Simulation summary

Compound & Space group & System & Method & Remark & Result & measured \\
\hline
monoclinic Ba$_2$S$_6$SiSn & C2 & - & r2SCAN & - & E$_f$ -1.41 eV atom⁻¹ & - \\
hexagonal Si$_3$Y$_5$ & P6$_3$/mcm & substitutional Be impurity at the Si site, on 1 of 18 sublattice sites & PBEsol & - & N(E) within ~0.4 eV of E$_F$ 0.727 states/eV per atom & - \\
hexagonal nickel nitride & - & (11$\bar{2}$0) face, thickness t = 6.8 Å & PBEsol & - & WF 4.68 eV & - \\
tetragonal AgKSe & P4/nmm & - & r²SCAN+D3(BJ)-ATM & - & average volume per atom 25.4 Å³/atom & volume 25.84 Å³/atom (diffraction) \\
orthorhombic BaP$_2$SrZn & Cmc2$_1$ & (010) face, thickness t = 8.3 Å & r2SCAN & - & ionization potential 2.21 eV & - \\
monoclinic CdCl$_2$O$_2$PbSr & Cm & substitutional I impurity at the Cl site (next to 2 Cd and 2 Sr), on 1 of 8 sublattice sites & r2SCAN & - & substitution energy 1.17 eV & - \\
monoclinic Pb$_5$Se$_7$Sn$_2$ & C2/m & - & HSE06 & - & calculated widest gap in the density of states around E$_F$ 0.321 eV; calculated E$_{LUMO}$ − E$_{HOMO}$ 0.321 eV & - \\
rhombohedral Be$_3$HgSTe$_3$ & R3m & - & HSE06 & - & calculated energy gap 1.69 eV & - \\
orthorhombic Ge$_3$Pt$_2$W & Pmc2$_1$ & (110) face, thickness t = 10.1 Å & PBEsol & - & WF 4.74 eV & - \\
orthorhombic ZrTiO$_4$ (zirconium titanate) & Pmc2$_1$ & - & PBEsol & - & median photon energy hν for optical transitions 6.674 eV & - \\
SiO$_2$ (silica) & - & film, in (10$\bar{1}$1) orientation,, thickness ≈ 14 Å & PBEsol & - & ionization potential 7.00 eV & - \\
trigonal S$_7$SeV$_2$W$_2$ & P3m1 & substitutional As impurity at the S site (site 6 of 7), on 1 of 21 sublattice sites & MS-PBEl & doubtful: it includes the strain energy of another functional's geometry & substitution energy 1.83 eV & - \\